Calculated properties

AgCuO2 [C2/m]
functional: PBE
minimum distance between any two atoms: 1.882 Å

ε-Au3In(1 0 0) slab, 7.1 Å slab
functional: PBE+D3(BJ)
electronic density of states near the Fermi level (within about 0.2 eV): 0.390 states/eV per atom

Ir2RhAl3 [P-3m1]
functional: PBEsol
remark: doubtful: it includes the strain energy of another functional's geometry
formation energy per atom: -0.96 eV atom⁻¹

Sn2SSe3 [P-1], neutral Se vacancy (V_Se) (site 3 of 3), simulation box of 24 atoms
functional: HSE06@PBE
computed largest eigenvalue gap in the neighborhood of the Fermi level: 0.667 eV
computed E_LUMO − E_HOMO: 0.667 eV

MgTiCu2 [P4/mmm], (110) surface, 8.8 Å film
functional: PBE
computed band gap: 0.00 eV

InAlN2 [P3m1], (11-20) surface, 5.0 Å film
functional: HSE06@PBE
conduction band minimum below the vacuum level: 4.17 eV

BaFe2P2 [I4/mmm], (101) surface, 3.6 Å film
functional: PBEsol
remark: doubtful
surface energy γ: 1.64 J/m^2

TiSn2S6 [C2/m], 2D sheet, 1L
functional: LDA
energy of cleavage: 0.24 J/m^2

rh-In2O3(0001) slab, 4.8 Å slab
functional: PBEsol
surface energy γ: 1.25 J/m^2

rhombohedral Bi [R-3m], (0001) surface, 7.8 Å film
functional: PBEsol
electronic density of states near the Fermi level (within about 0.2 eV): 0.153 states/eV per atom

Zn2Al3(0 1 0) slab [Immm], 7.1 Å slab
functional: PBEsol
average nearest-neighbor distance ⟨dNN⟩: 2.746 Å
vertical distance between the film's topmost and bottommost nuclei: 5.485 Å
minimum distance between any two atoms: 2.742 Å

L12 LaSn3(1 1 1) slab, 5.6 Å slab
functional: PBE
computed band gap: 0.00 eV
observed: bulk LaSn3 (Pm-3m): band gap = 0 eV (a metal, no gap)

Ti3CN2 [P-3m1], neutral Ti vacancy (V_Ti) (next to 6 N), simulation box of 24 atoms
functional: PBEsol
average outward movement of the atoms coordinating the defect site: 0.072 Å
maximum host-atom displacement: 0.073 Å

Sn2SSe [P21/m], 2D sheet, 2-layer
functional: HSE03
computed band gap: 1.11 eV

Si5C4Ge [Cm], neutral C vacancy (V_C) (site 2 of 2), simulation box of 30 atoms
functional: AM05
electronic density of states near the Fermi level (within about 0.4 eV): 0.120 states/eV per atom

Ti5C2N3(1 0 0) slab [C2/m], 17.5 Å slab
functional: PBEsol
electronic density of states near the Fermi level (within about 0.2 eV): 0.428 states/eV per atom

Mn(0 0 1) slab [Fm-3m], 13.8 Å slab
functional: MEAM (force field)
surface energy γ: 1.59 J/m^2

Hf3S5Te, neutral Hf vacancy (V_Hf) (6-fold site) in a sheet, pure-element reservoirs, 27-atom supercell
functional: RPBE
remark: doubtful: it includes the strain energy of another functional's geometry
formation enthalpy: 5.85 eV

TaNb3AsP3 [Cm]
functional: r2SCAN
density: 7.997 g/cm3
average nearest-neighbor distance ⟨dNN⟩: 2.545 Å
length of lattice vector a: 12.00 Å
cell parameter along the b axis: 3.353 Å
unit-cell edge length c: 6.751 Å
β angle of the conventional unit cell: 106.3 degrees

IrPtCo2Ni4Si8 [Cm]
functional: GFN1-xTB (tight binding)
remark: doubtful: it relaxed to a cell whose proportions differ from the given one's by over 8%
B0: 127 GPa

Al4PAs3 [Pmm2], neutral P vacancy (V_P), simulation box of 32 atoms
functional: LDA
remark: doubtful: the moment doesn't fit the electron count, so bands are partly filled on this k-mesh
net spin magnetization integrated over the cell: 0.697 μ_B
maximum spin magnetic moment on a single atom: 0.177 μ_B

β-Si3N4(0001) slab, 4.4 Å slab
functional: HSE06
computed Eg^dir: 2.609 eV
observed: bulk Si3N4 (c (cubic), Fd-3m): band gap = 4.8 eV

quaternary Heusler MnFeCoSi, neutral Mn-on-Co antisite (Mn_Co), simulation box of 32 atoms
functional: PBEsol
electronic density of states near the Fermi level (within about 0.4 eV): 0.935 states/eV per atom
spin polarization near EF: 23.76 %
net spin magnetization integrated over the cell: 28.61 μ_B
maximum spin magnetic moment on a single atom: 2.380 μ_B

Ni2SiO4 [Fd-3m], Bi substitutional on Ni (Bi_Ni), 1 out of 8
functional: vdW-DF-C09
net spin magnetization integrated over the cell: 13 μ_B
maximum spin magnetic moment on a single atom: 1.555 μ_B

monoclinic CoGe(1 0 0) slab [C2/m], 11.4 Å slab
functional: PBEsol
surface energy γ: 2.02 J/m^2

ZrGeO4 [P21/c]
functional: vdW-DF-cx
volume: 10.4 Å3/atom
observed: ZrGeO4 (I41/a): volume = 10.41 Å³/atom (diffraction)

ZrTiN2 [Cmmm], neutral N vacancy (V_N) (site 2 of 4), simulation box of 32 atoms
functional: LDA
electronic density of states near the Fermi level (within about 0.4 eV): 0.405 states/eV per atom

Ge5Si [Imm2], neutral Ge-on-Si antisite, under -0.75% of biaxial strain in the (001) plane, 54-atom cell, Ge-rich
functional: LDA
remark: doubtful: it includes the strain energy of another functional's geometry
formation enthalpy: 0.01 eV

Ga4Te3S [Cm]
functional: LDA
hole conductivity effective mass (directional harmonic mean): 0.305 m_e

InGaAl2P4 [Pm], neutral P-on-Ga antisite (P_Ga), simulation box of 32 atoms
functional: HSE06@PBE
computed largest eigenvalue gap in the neighborhood of the Fermi level: 0.884 eV
computed E_LUMO − E_HOMO: 0.884 eV

L21 Co2CrSi, Sn substitutional on Si (Sn_Si), 1 out of 8
functional: PBE
length of lattice vector a: 5.682 Å
average distance from the dopant site to its 8 nearest neighbors: 2.566 Å
change in average atomic volume: 2.539 %

YVSi2(0 1 0) slab [Pmc21], 10.7 Å slab
functional: PBE
average nearest-neighbor distance ⟨dNN⟩: 2.534 Å
vertical distance between the film's topmost and bottommost nuclei: 9.620 Å
minimum distance between any two atoms: 2.380 Å